Calculated properties

[r²SCAN] tetragonal PdAgSn [P4mm], at 4 GPa: lattice constant a = 3.381 Å, lattice constant c = 9.270 Å, density = 10.44 g/cm³, mean distance to the nearest neighbour = 2.792 Å, mean distance from the Ag site to its first shell of neighbours = 2.945 Å
[GGA-PBEsol] hexagonal Ca3Au2AgTl3 [P-62m]: volume = 23.8 Å³/atom
[mBEEF] tetragonal NaAlGeSe4 [I-4], on the lattice of AgAlGeSe4: calculated band gap = 2.59 eV
[r²SCAN] monoclinic ordered Cu2CdSn0.5Si0.5SSe3 [Cm], +3% uniaxial strain along [001], other dimensions held: energy relative to the unstrained cell = 6.151 meV/atom, uniaxial stress, positive in tension = 2.958 GPa
[LDA] cubic CO2 [Pa-3], at 6 GPa: volume = 10.3 Å³/atom [experiment: CO2 (Pa-3) at ambient pressure: volume 14.82 Å³/atom (150 K, diffraction)]
[r²SCAN] rhombohedral Co [R-3m]: density = 9.188 g/cm³, mean distance to the nearest neighbour = 2.469 Å, lattice constant a = 2.469 Å, lattice constant c = 18.15 Å, mean distance from the Co site to its 12 nearest neighbours = 2.470 Å [experiment: Co (P63/mmc): density 8862 kg/m³ (300 K)]
[SCAN0] trigonal BaTaRhO6 [P312]: magnetic moment = 0.22 μB/atom
[r²SCAN] TiSe2, isolated sheet: work function = 5.41 eV
[r²SCAN] orthorhombic Ta3Co5 [Cmmm], -3.6% uniaxial strain along [010]: volume = 12.8 Å³/atom
[WC] tetragonal ordered Hf0.75Ti0.25O2 [I-42m]: calculated smallest direct gap = 3.631 eV
[GGA-PBEsol] tetragonal Ta2Au3 [I4/mmm], -1% uniaxial strain along [100]: density of states within about 0.2 eV of the Fermi level = 0.582 states/eV per atom, energy relative to the unstrained cell = 1.063 meV/atom, uniaxial stress, positive in tension = -1.843 GPa
[GGA-PBEsol] tetragonal LaAu2Hg2 [I4/mmm]: density of states within about 0.2 eV of the Fermi level = 0.488 states/eV per atom